* LaCrO₃ [R3̄c, #167]: r²SCAN lattice constant a 5.534 Å, lattice constant c 13.28 Å; vs measured: a = 5.53, c = 13.354 Å (diffraction)